Formula, Symmetry, System, Theory, Result, measured
ScZrCu2, P4/mmm, -, DFT-r2SCAN, density ρ 6.38 g cm⁻³; energy relative to competing phases 36 meV per atom; crystal binding energy relative to isolated atoms 4.56 eV per atom; DOS at the Fermi level 0.69 per eV per atom, -
half-Heusler LiInSn, -, -, r²SCAN+rVV10, K0 42 GPa, -
rubidium lead oxide Rb2PbO3, No. 36, -, DFT-PBE, enthalpy of formation -1.19 eV per atom, -
LaBiIrO6, Pc, -, DFT-r2SCAN, largest atomic magnetic moment 1.04 μB; saturation magnetization 0.00 T; energetic preference for ferromagnetism over the lowest-lying alternative ordering -49 meV per magnetic atom, -
LiPbBr3, R-3, -, DFT-HSE06, computed electronic band gap 3.95 eV, -
lithium nickel oxide LiNiO2, No. 12, -, r²SCAN+U, energetic preference for ferromagnetism over the lowest-lying alternative ordering -6 meV per magnetic atom, -
mercury chloride HgCl, No. 171, -, r²SCAN+rVV10, enthalpy of formation -0.72 eV per atom, "HgCl (calomel, I4/mmm): formation enthalpy = -0.6877 eV/atom (298.15 K)"
MnMo2O7, Pnnm, -, r²SCAN+U, enthalpy of formation -1.96 eV per atom, -
NaCl-type RhH, -, non-spin-polarized, DFT-PBE, K0 231 GPa, -
Ta4NiP, P4/mcc, -, DFT-r2SCAN, enthalpy of formation -0.50 eV per atom, -
Cs2Pt intermetallic, No. 194, -, PBE0, volume 39.6 Å^3/atom, -
TiV2B2C, Cmmm, -, DFT-PBE, net spin moment 0.00 μ_B/atom, -
TiCl2, R-3m, -, HSE06+D3, volume 21.7 Å^3/atom, -
ordered AsSe3S3, No. 155, -, DFT-HSE06, computed minimum direct energy gap 2.19 eV, -
vanadium rhenium oxide VReO6, No. 1, -, r²SCAN+rVV10, K0 62 GPa, -
sodium manganese arsenide NaMnAs, No. 129, -, r²SCANh, enthalpy of formation -0.73 eV per atom, -
cesium nickel oxide Cs4NiO5, No. 12, -, "the learned potential PET-OMATPES, at its own relaxed structure and not DFT's", relaxed volume (MLIP only) 25.28 Å^3/atom; ML-potential formation energy at its own relaxed geometry -1.171 eV per atom; ML-potential energy above competing phases at the potential's own optimised structure 46 meV per atom, -
CsCr3OS3, No. 65, -, DFT-r2SCAN, density ρ 3.79 g cm⁻³; energy relative to competing phases 84 meV per atom; crystal binding energy relative to isolated atoms 4.14 eV per atom; DOS at the Fermi level 0.39 per eV per atom, -
beryllium palladium fluoride BePdF6, No. 2, -, r²SCAN+rVV10, density ρ 4.25 g cm⁻³; energy relative to competing phases 32 meV per atom; crystal binding energy relative to isolated atoms 3.86 eV per atom, -
YFe2Co3 intermetallic, No. 191, transition: Curie, "r²SCAN linear response, mean field", Curie temperature TC in the mean-field approximation (linear-response method) 2575 K, -
NiAs-type PtSn, -, -, DFT-r2SCAN, volume 20.3 Å^3/atom, volume = 19.81 Å³/atom (diffraction)
strontium titanium fluoride SrTiF6, No. 148, -, DFT-r2SCAN, volume 18.4 Å^3/atom, -
K3ZnH5, I4/mcm, -, DFT-HSE06, net spin moment 0.00 μ_B/atom, -
LiAsTe2, No. 9, -, DFT-HSE06, computed minimum direct energy gap 0.99 eV, -
HfOsBe intermetallic, No. 189, -, DFT-r2SCAN, enthalpy of formation -0.27 eV per atom, -
Mn3In2TeO12, C2, -, DFT-r2SCAN, modulus of elasticity in shear 91 GPa; Young's modulus 234 GPa, -
UAsP, P4/nmm, -, r²SCAN+rVV10, density ρ 9.36 g cm⁻³; energy relative to competing phases -51 meV per atom; crystal binding energy relative to isolated atoms 5.16 eV per atom; DOS at the Fermi level 0.42 per eV per atom, -
scandium chromium nitride ScCrN2, No. 69, -, r²SCAN+rVV10, density ρ 5.21 g cm⁻³; energy relative to competing phases 20 meV per atom; crystal binding energy relative to isolated atoms 5.98 eV per atom, -
manganese oxide MnO2, No. 12, -, DFT-r2SCAN, enthalpy of formation -1.94 eV per atom, "MnO2 (pyrolusite, P42/mnm): formation enthalpy = -520.9 kJ/mol (298 K)"
Ru2TiSb, I4/mmm, -, r²SCAN+rVV10, enthalpy of formation -0.49 eV per atom, -
YAuTe2, P3m1, -, r²SCAN+rVV10, density ρ 7.40 g cm⁻³; energy relative to competing phases 118 meV per atom; crystal binding energy relative to isolated atoms 4.24 eV per atom, -
manganese iron antimonide Mn4FeSb5, No. 63, -, DFT-PBE, largest atomic magnetic moment 2.96 μB; saturation magnetization 0.57 T; absolute DOS spin polarization at EF 16 %; energetic preference for ferromagnetism over the lowest-lying alternative ordering -31 meV per magnetic atom, -